Simulation summary

## Ba2LaTaO6 (space group No. 25)
HSE06@PBE results
computed lowest direct bandgap: 4.887 eV

## ZrGeSi2O8 (space group No. 12), under 4 GPa pressure
HSE06@PBE results
computed band gap Eg: 5.20 eV

## SnZrO3 (space group Pm-3m), started as Pmmm
r2SCAN results
total energy with respect to the Pm-3m structure: 0.00 meV atom⁻¹

## eta-Cu2In (space group No. 194)
PBE results
electronic DOS in a window of about ±0.2 eV centered on the Fermi energy: 0.187 states/eV per atom

## MnZnO2 (space group No. 156), (0001) in-plane biaxial strain of -1.5%
PBEsol results
electronic DOS in a window of about ±0.2 eV centered on the Fermi energy: 0.102 states/eV per atom
DOS spin polarization near EF: 78.18 %
largest atomic spin magnetic moment: 4.322 μB
strain energy Es: 2.954 meV atom⁻¹
mean in-plane stress (negative in compression): -2.444 GPa

## W (space group Fm-3m)
PBEsol results
mean atomic volume: 16.0 Å^3/atom
experiment: W (Im-3m): volume = 15.85 Å³/atom (diffraction)

## zinc-blende indium phosphide
r2SCAN results
computed band gap Eg: 1.02 eV
experiment: band gap = 1.35 eV (sphalerite, at Γ)

## AsSbSe3 (space group No. 160)
PET-OMAD-S+D3(BJ) (machine-learned potential) results
C44: 35.56 GPa
Poisson's ratio (Voigt–Reuss–Hill average): 0.269

## MoW3Se6Te2, atomically thin sheet, uniaxial strain of +2% in the sheet plane, transverse to the shortest primitive vector
Stillinger-Weber (force field) results
strain energy Es: 4.385 meV atom⁻¹
σ2D (uniaxial, tensile positive): 2.140 N/m

## Zn2ScAl3O8 (space group No. 8)
MACE-MPA-0 (machine-learned potential) results
Hill-averaged shear modulus GH: 56.46 GPa
aggregate Young's modulus Y (VRH): 152.6 GPa

## MoCrAs4 (space group No. 3)
PBEsol results
electronic DOS in a window of about ±0.4 eV centered on the Fermi energy: 0.699 states/eV per atom
largest atomic spin magnetic moment: 2.029 μB

## BaSrZr2S6 (space group No. 187), under 0.5 GPa pressure
PBE results
volumetric strain: -1.155 %